## Mn4GeSi3 (space group R3)
r²SCAN results
ΔHf: -0.24 eV per atom

## Zr3NbN4 (space group Pm-3m)
r²SCAN results
modulus of elasticity in shear: 156 GPa
modulus of elasticity in tension: 393 GPa

## rhombohedral Ba₃BiN (space group R3̄m)
r2SCAN+rVV10 results
ΔHf: -1.07 eV per atom

## Y4Se3S (space group R-3m)
r2SCAN with the coupling to phonons results
γ (r2SCAN, with SOC correction if any): 10.91 mJ/(mol K²)

## Rb2Si4O9 (space group P-1), temperature: 300
Boltzmann equation in PET-MAD, on a structure that the potential relaxed and DFT didn't results
mean phonon thermal conductivity κph at 300 K from the Peierls-Boltzmann equation with a learned interatomic potential: 0.77 W m⁻¹ K⁻¹
highest principal lattice thermal conductivity at 300 K from the Peierls–Boltzmann equation with a machine-learned force field: 1.00 W m⁻¹ K⁻¹
phonon thermal conductivity κph in the direction where it is lowest, from the Boltzmann equation with an ML potential at 300 K: 0.37 W m⁻¹ K⁻¹
max-to-min anisotropy ratio of the phonon thermal conductivity at 300 K from BTE calculations with a machine-learned force field: 2.74
mean lattice contribution to the thermal conductivity at 300 K with all elements monoisotopic (Boltzmann equation, machine-learnt potential): 0.77 W m⁻¹ K⁻¹
phonon ⟨Γ/ω⟩ at 300 K (MLIP, BTE): 7.89 %

## orthorhombic CaGe (space group Pnma)
r²SCAN results
computed electronic band gap: 0.00 eV

## Zr3Si2 (space group P4/mbm)
PBEsol results
net spin moment: 0.00 μB/atom

## CuHg2AlTe4 (space group I-42m), temperature: 300
Boltzmann equation in r2SCAN results
average κL at 300 K (BTE, r2SCAN): 1.53 W m⁻¹ K⁻¹
lattice thermal conductivity along the least conductive direction at 300 K (BTE, r2SCAN): 1.06 W m⁻¹ K⁻¹
κph anisotropy ratio (max/min, 300 K, r2SCAN-BTE): 1.68
r2SCAN BTE mode-averaged phonon linewidth normalized by frequency at 300 K: 4.00 %
proportion of κL due to wave-like phonon tunnelling at 300 K (Boltzmann equation, r2SCAN): 5.38 %

## tetragonal Sr₄YRh₅Al₂₀Si₁₀ (space group P4/m)
r²SCAN results
net spin moment: 0.00 μB/atom

## rhombohedral Si₁₇C₁₈ (space group R3)
r²SCAN results
computed electronic band gap: 2.33 eV

## orthorhombic DyBiO₂Cl₂ (space group Pmma)
HSE06 results
remark: 4f levels left out
computed electronic band gap: 4.84 eV

## tetragonal La₈GeSb₅ (space group I4̄)
r2SCAN+rVV10 results
ρ_calc: 6.67 g/cm³
energy relative to competing phases: 9 meV atom⁻¹
energy of cohesion: 4.98 eV per atom
N(EF): 1.09 per eV per atom

## trigonal CaMg₂Se₃ (space group P3̄m1)
r2SCAN+rVV10 results
bulk modulus K: 63 GPa

## tetragonal Nb₂MoTc₂ (space group P4mm)
r²SCAN results
ΔHf: -0.31 eV per atom

## BePo (space group P63mc)
r²SCAN results
average volume per atom: 25.3 Å3/atom

## tetragonal Cu₃AlS₄ (space group I4̄2m)
r²SCAN results
average volume per atom: 17.9 Å3/atom

## rhombohedral BaZrO₃ (barium zirconium oxide) (space group R3̄), without spin polarization
r2SCAN+rVV10 results
computed Eg (direct): 4.94 eV
lab value: BaZrO3 (cubic perovskite, Pm-3m): smallest direct gap 4.89 eV (UV-visible transmittance)

## rhombohedral HfTa₂MoC₄ (space group R3̄m)
r²SCAN results
computed electronic band gap: 0.00 eV

## Ba2TaO4 (space group I4/mmm)
HSE06 results
net spin moment: 0.00 μB/atom

## AgCuO2 (space group P21/c), (11-1) surface
r²SCAN results
electron work function: 6.24 eV

## orthorhombic InSbSeS₂ (space group Pnma)
r2SCAN+rVV10 results
average volume per atom: 24.7 Å3/atom

## cubic BaCaAlTaO₆ (space group F4̄3m)
HSE06 results
computed Eg (direct): 5.18 eV

## Mn2Ge (space group P-62m), transition: Curie
r²SCAN results
energy cost of spin disorder: 104 meV per spin
local magnetic moment ratio m_disordered/m_ordered: 104 %
pressure change ΔP induced by magnetic disorder: 5.6 GPa

## rhombohedral KOsF₆ (potassium hexafluoroosmate(V)) (space group R3̄)
PBE0 results
remark: the magnetic order is undecided
maximum on-site magnetic moment: 1.46 μ_B
spontaneous magnetization: 0.00 T
energy by which FM order is favored over the best competing order: -1 meV per magnetic atom

## orthorhombic KBaBi (space group Pnma), temperature: 600, bands: hse06, carriers: electrons, doping: 19
strained cells' stresses (r2SCAN) results
longitudinal elastic stiffness given to AMSET: 35 GPa

## cubic Y₄C₃ (space group I4̄3d)
AMSET without the carriers' screening of phonons (r2SCAN's bands fitted to HSE06's, with spin-orbit coupling) results
relative contribution of polar optical phonons to electron scattering in the pure crystal at 600 K: 91 %
n-type power factor anisotropy at 600 K (AMSET, best-axis peak over worst-axis value at the same doping): 1.0
maximum n-type power factor along the best axis at 600 K (AMSET): 9.1 μW/(cm K²)
electrical conductivity at an electron concentration of 10¹⁹ cm⁻³ and 600 K (AMSET): 43 S/cm
electron drift mobility μ computed using AMSET at a carrier density of 10¹⁹ cm⁻³ and 600 K: 27 cm²/Vs

## tetragonal ScTiNi₂ (space group P4/mmm), spin-orbit: if heavy
r2SCAN with the coupling to phonons results
γ (r2SCAN, with SOC correction if any): 15.27 mJ/(mol K²)

## monoclinic AgCd₂GaSe₂S₂ (space group Cm)
HSE06 results
computed electronic band gap: 0.98 eV

## delafossite copper scandium oxide (space group R3̄m), temperature: 300
Boltzmann equation in PET-MAD, on a structure that the potential relaxed and DFT didn't results
MLIP-BTE fraction of phonon thermal conductivity arising from intermode tunneling at 300 K: 0.68 %
fractional four-phonon scattering rate Γ4/Γ_tot of heat-carrying phonons at 300 K from the Boltzmann transport equation (BTE) using an ML interatomic potential: 12.9 %
mean free path above which phonons carry half of the heat at 300 K (Boltzmann transport, machine-learned potential): 83.9 nm
κph(300 K) along a from Boltzmann transport with a machine-learned force field: 18.90 W m⁻¹ K⁻¹
MLIP-based phonon thermal conductivity in the b direction at 300 K from Boltzmann transport theory: 18.90 W m⁻¹ K⁻¹
MLIP-based BTE lattice thermal conductivity along c at 300 K: 36.19 W m⁻¹ K⁻¹

## tetragonal CoNi₂Ga₇ (space group I4/mmm), spin-orbit: if heavy
r2SCAN with the coupling to phonons results
γ (r2SCAN, with SOC correction if any): 19.12 mJ/(mol K²)

## monoclinic BaYTiN₃ (space group C2/c)
HSEsol results
net spin moment: 0.00 μB/atom

## Nb2B2C (space group R-3m)
isotropic Eliashberg theory in PBEsol results
isotropic Migdal–Eliashberg critical temperature: 9.8 K